compound	symmetry	case	functional	result	experiment
Mg$_4$VPAs$_6$	Cm, no. 8	-	PBEsol	shear modulus (VRH average) 10.81 GPa; Young's modulus E in the Hill approximation 30.38 GPa; maximum phonon frequency at Γ (simulation cell) 384.7 cm⁻¹; mixing energy relative to Mg$_2$PAs$_3$ and Mg$_2$VAs$_3$ in the Cmc21 structure 2.383 meV per atom; polycrystalline Poisson's ratio ν (Hill average) 0.406; longitudinal wave velocity of the polycrystalline aggregate 4.377 km s⁻¹	-
Nb$_5$Ru	P4/mmm, no. 123	-	r2SCAN	density of states N(E) averaged over approximately E$_F$ ± 0.2 eV 0.766 states/eV per atom; orientationally averaged unscreened plasma frequency 6.428 eV; ħω_p,ab 7.018 eV; c-axis unscreened plasma energy 5.046 eV; ρ$_{0λ}$ averaged over transport directions 7.938 10⁻¹⁶ Ω m²; basal-plane ρλ 6.548 10⁻¹⁶ Ω m²	-
LiIr$_2$Ge$_2$	I4/mmm, no. 139	-	MACE-MPA-0 (machine-learned potential)	second-order elastic constant C$_{44}$ 13.37 GPa; polycrystalline Poisson's ratio ν (Hill average) 0.368	-
Cs$_2$SnCl$_3$Br	I4mm, no. 107	-	SevenNet-0 (machine-learned potential)	frequency of the lowest Γ-point optical mode (negative values denote imaginary frequencies) 19.23 cm⁻¹	-
K$_2$TlAsCl$_6$	R3, no. 146	-0.8% (11-20) biaxial strain	DD-RSH-CAM	computed minimum direct band gap 4.118 eV	-
HfFe5	F-43m	at 5 GPa	r2SCAN+rVV10	computed band-gap energy 0.00 eV	-
YPd$_2$Al	P6$_3$/mmc, no. 194	under +3.38% shear between [11-20] and [1-100]	PBEsol	density of states N(E) averaged over approximately E$_F$ ± 0.2 eV 0.558 states/eV per atom; ΔE vs. the undeformed cell 2.456 meV per atom; shear stress τ 1.286 GPa	-
dimercury diiodide (HgI)	I4/mmm, no. 139	-	HSE06+D3(BJ)	volume 38.9 A^3/atom	volume = 34.92 Å³/atom (150 K, diffraction)